Calculated properties

AuCuZn2 (Pmmn) by r2SCAN meta-GGA => volume 14 Å³ per atom [experimental value: AuCuZn2 (Fm-3m): volume 14.38 Å³/atom (diffraction)]
Ge1 Ti1 (Cmmm, orthorhombic) by DFT-LDA => volume 15 Å³ per atom
Cd1 Pb1 S1 Se1 (Cm, monoclinic) by MACE-MPA-0 (machine-learned potential) => volume 28 Å³ per atom
Mg2 O6 Ti1 Zr1 (R3, rhombohedral), +2% biaxial strain in the (11-20) plane by GGA-PBEsol => volume 11 Å³ per atom